Calculated properties

SiC (space group P3m1), at 1 gigapascals by LDA => volume 10 Å³ per atom [measured: SiC (24-layer polytype, R3m) at ambient pressure: volume 10.37 Å³/atom (diffraction)]
Ge2Si (space group C2/m), (001) plane strained biaxially by +0.5% by GW (G0W0 from PBEsol) => calculated smallest direct gap 1.464 eV
In3GaP3As (space group Pmm2), (001) plane strained biaxially by +2.4% by PET-OMat-S+D3(BJ) (machine-learned potential) => energy relative to the unstrained cell 7.452 meV/atom, mean in-plane stress, positive in tension 1.976 GPa
Pb3Se2Te (space group C2/m), Immm order by MACE-MPA-0 (machine-learned potential) => volume 32 Å³ per atom
Sn2Si6C7Ge (space group P3m1), (0001) plane strained biaxially by -1% by PBEsol => volume 13 Å³ per atom
CuAu-ordered InGaP2, +1.5% axial strain in the [110] direction by HSE06@PBE => calculated smallest direct gap 1.669 eV [measured: unstrained InGaP2 (alloy, F-43m): band gap 1.9 eV (295 K)]
Na2TaBiO6 (space group P4/mmm), -2% axial strain in the [100] direction by PBE (remark: doubtful) => density of states within about 0.2 eV of the Fermi level 0.123 states/eV per atom
TaAs (space group I41md), (001) plane strained biaxially by -2.25% by r²SCAN => volume 17 Å³ per atom
Pt2Ru2GeSi3 (space group Pm) by PET-OMat-S (machine-learned potential) => shear modulus (Hill average) 84.56 GPa, Young's modulus (Hill average) 220.0 GPa, Poisson's ratio (Hill average) 0.301, longitudinal speed of sound in a polycrystal 5.308 km/s, transverse speed of sound in a polycrystal 2.833 km/s, elastic Debye temperature 384.1 K
TiMo2NiSi4 (space group Pm), -3% uniaxial strain along [100], other dimensions held by PBE => density of states within about 0.2 eV of the Fermi level 0.485 states/eV per atom, energy relative to the unstrained cell 14.88 meV/atom, uniaxial stress, positive in tension -11.44 GPa
CdZn3SeTe3 (space group P3m1) by PBEsol => bulk modulus 49 GPa
rutile GeO2 (space group P42/mnm), at 3 gigapascals by rigid-ion Morse (force field) => lowest optical phonon at the zone centre (negative if imaginary) 221.3 cm⁻¹
YScGa4N6 (space group Cm), (100) plane strained biaxially by -0.8% by PBEsol => energy relative to the unstrained cell 1.185 meV/atom, mean in-plane stress, positive in tension -1.779 GPa
PtRh2Ni3Al6 (space group Pmm2), +4.5% biaxial strain in the (100) plane by PBEsol => volume 13 Å³ per atom
Sn2SSe3 (space group C2) by LAK => hole mass (harmonic mean over directions) 0.528 m_e
Ga3P2Sb (space group P3m1) by PBE (remark: doubtful: the k-mesh, or the interpolation on it, may be too coarse) => bulk modulus 61 GPa
perovskite KTaO3 by BLYP => volume 13 Å³ per atom [measured: volume 12.69 Å³/atom (298 K, diffraction)]
Sr2ZrPbO6 (space group P4/mmm) by r²SCAN (remark: doubtful) => hole mass (harmonic mean over directions) 0.574 m_e
Hf3Nb5C2N6 (space group Amm2), (001) plane strained biaxially by -1% by PET-OMAD-S (machine-learned potential) => energy relative to the unstrained cell 3.590 meV/atom, mean in-plane stress, positive in tension -5.362 GPa
SnS2 (space group Fd-3m), -1.6% axial strain in the [111] direction by PBEsol => volume 23 Å³ per atom
Ti3Co3Ge2Si (space group P-62m) by r²SCAN => net magnetic moment 0.1 μB per atom
MoSnTe4 (space group P2/m) by LDA (remark: doubtful: it includes the strain energy of another functional's geometry) => formation energy -0.1 eV per atom
BaSrNCl (space group R3m) by SevenNet-l3i5 (machine-learned potential) => lowest optical phonon at the zone centre (negative if imaginary) 73.07 cm⁻¹
theta-Al2O3 by PBE => volume 10 Å³ per atom [measured: volume 9.37 Å³/atom (diffraction)]